[PBEsol] NaMoO2(11-20) [R-3m], film thickness 7.1 Å: surface energy per unit area = 1.31 J m⁻²
[PBE] SnPbGe2Si2 [P1]: D(E) averaged from about 0.4 eV below to about 0.4 eV above EF = 0.223 states/eV per atom
[AM05] Pt2Al3 [P-3m1], Al_Pt (q = 0), 30-site supercell: D(E) averaged from about 0.4 eV below to about 0.4 eV above EF = 0.190 states/eV per atom
[r²SCAN] L10 NiFe(1 0 1), film thickness 8.2 Å: D(E) averaged from about 0.2 eV below to about 0.2 eV above EF = 0.735 states/eV per atom, spin polarization near the Fermi level = -60.98 %, highest spin magnetic moment among all atomic sites = 3.121 μB
[PBEsol] gallium(0 1 0) [Cmce], film thickness 7.6 Å: work function φ = 4.43 eV; vs measured: Ga (Cmce): work function = 4.2 eV (metallic)
[MACE-MPA-0 (machine-learned potential)] zinc tin antimonide(11-20) [R3m], film thickness 4.4 Å: surface energy per unit area = 0.32 J m⁻²
[PBE] ordered Ta1.5Nb0.5O5 [Amm2], V_Ta (q = 0) (site 1 of 3), 28-site supercell: net magnetic moment of the simulation cell (spin only) = 5 μB
[HSE06] ordered In0.5Al1.5O3 [R3], N_O (4-fold site), 16.7% N doping (remark: doubtful): calculated largest Eg near the Fermi energy = 2.175 eV
[PBEsol] Hf2ZrTiN4 [C2/m], (010) surface, 6.3 Å film: D(E) averaged from about 0.2 eV below to about 0.2 eV above EF = 0.468 states/eV per atom
[PBE] Ti2CN [R-3m], Zr substituting for Ti, 12.5% Zr: D(E) averaged from about 0.4 eV below to about 0.4 eV above EF = 0.324 states/eV per atom
[r²SCAN+D3(BJ)-ATM] molybdenum, V_Mo (q = 0), 32-site supercell: D(E) averaged from about 0.4 eV below to about 0.4 eV above EF = 0.619 states/eV per atom
[MACE-MPA-0+D3(BJ) (machine-learned potential)] In2Ga3AlSb2As4 [Cm]: Voigt–Reuss–Hill shear modulus = 26.33 GPa, E_Hill = 68.79 GPa, max. Γ phonon freq. (computed cell) = 325.2 cm-1, formation energy referenced to the Cm phases of In2Ga3AlAs6 and In2Ga3AlSb6 = 8.395 meV/atom, Hill-averaged Poisson ratio = 0.306, Vickers hardness (empirical model) = 3.976 GPa
[PBEsol] ordered Ga0.5Al0.5Bi(11-20) [P3m1], film thickness 6.7 Å: surface energy per unit area = 0.39 J m⁻²
[PBEsol] GaN [Cmc21], Eu substituting for Ga, under -1.2% of biaxial strain in the (11-20) plane, 25% Eu: net magnetic moment of the simulation cell (spin only) = 6 μB, highest spin magnetic moment among all atomic sites = 6.054 μB
[rVV10] chalcopyrite magnesium silicon arsenide: calculated largest Eg near the Fermi energy = 1.183 eV, calculated E_gap (HOMO-LUMO) = 1.183 eV; vs measured: band gap = 1.83 eV
[PBE] Ga8PN5As2 [Imm2] (remark: doubtful: it includes the strain energy of another functional's geometry): ΔHf = -0.19 eV atom⁻¹
[r²SCAN] K2Ag4S3 [C2/m]: mean atomic volume = 22.9 Å^3/atom; vs measured: volume = 22.82 Å³/atom (diffraction)
[PBE] thortveitite-type yttrium pyrosilicate(1 1 0), film thickness 5.4 Å: surface energy per unit area = 1.02 J m⁻²
[PBEsol] ordered Ge0.5Sn0.25Si0.25O2 [P1] (remark: doubtful): hole conductivity effective mass (directional harmonic mean) = 7.180 m_e
[SevenNet-0 (machine-learned potential)] monoclinic lanthanum tantalate [P2_1/c]: mean atomic volume = 14.0 Å^3/atom; vs measured: volume = 13.63 Å³/atom (diffraction)
[AM05] stannite Cu2HgSiTe4 [I-42m]: calculated E_gap (HOMO-LUMO) = 0.152 eV
[PBE] AlGa5Te5Se, isolated sheet: electron affinity (EA) = 3.84 eV
[PBE+D3(BJ)] MoReS4 [Pmmn], sheet, 2 layers: average nearest-neighbor distance ⟨dNN⟩ = 2.387 Å, thickness between the outermost atoms = 9.321 Å, average interlayer spacing = 6.035 Å
[PET-OMAD-S (machine-learned potential)] CuPt-ordered InAlP2 [R3m]: Voigt–Reuss–Hill shear modulus = 33.90 GPa, E_Hill = 88.09 GPa, stiffness matrix element C11 = 124.9 GPa, stiffness matrix element C12 = 50.20 GPa, stiffness matrix element C13 = 42.80 GPa, stiffness matrix element C33 = 136.9 GPa
[SevenNet-l3i5 (machine-learned potential)] Co3PdSi4 [R3]: stiffness matrix element C44 = 45.43 GPa, Hill-averaged Poisson ratio = 0.391
[PBE] NbW2(1 0 0) [I4/mmm], film thickness 6.4 Å: average nearest-neighbor distance ⟨dNN⟩ = 2.645 Å, vertical distance between the film's topmost and bottommost nuclei = 4.935 Å, minimum distance between any two atoms = 2.563 Å
[r²SCAN+D3(BJ)] zirconium pentatelluride [Cmcm], isolated sheet, 1 ML: ΔHf = -0.49 eV atom⁻¹
[PBE+D3(BJ)] zinc dichloride [R-3m], isolated sheet, 2 layers thick: average nearest-neighbor distance ⟨dNN⟩ = 2.470 Å, thickness between the outermost atoms = 8.623 Å, average interlayer spacing = 5.864 Å
[r²SCAN+rVV10] NiAs-type CrSb [P63/mmc], (10-10) surface, 6.8 Å film: D(E) averaged from about 0.2 eV below to about 0.2 eV above EF = 0.369 states/eV per atom, spin polarization near the Fermi level = 67.34 %, highest spin magnetic moment among all atomic sites = 3.372 μB
[PBEsol] AlB2-type hafnium diboride, Pb_Hf, 25% Pb doping: cell length a = 3.123 Å, c lattice constant = 3.725 Å, average distance from the dopant site to its 12 nearest neighbors = 2.617 Å, volume change per atom = 7.323 %
[PBE+D3(BJ)] magnesium orthosilicate [P-3m1], Cl_O (site 2 of 2), site fraction 1/24 (remark: doubtful: it includes the strain energy of another functional's geometry): substitution energy = 5.30 eV
[PBE] Si3CGe2(1 0 0) [Imm2], film thickness 5.5 Å: calculated band gap Eg = 0.00 eV